EuRhGe3 (I4mm): calculated and measured properties

Bulk modulus. In the lab it is 73 GPa (powder, synchrotron XRD in helium). Calculations give 96.2 GPa with r²SCAN.

Lattice constant c. Measurements give 10.068 Å (tetragonal BaNiSn3-type, powder XRD) and 10.091 Å. Calculations give 9.998 Å with GGA-PBEsol.

Lattice constant a. In the lab it is 4.407 Å (tetragonal BaNiSn3-type, powder XRD) and 4.413 Å. Calculations give 4.362 Å with GGA-PBEsol.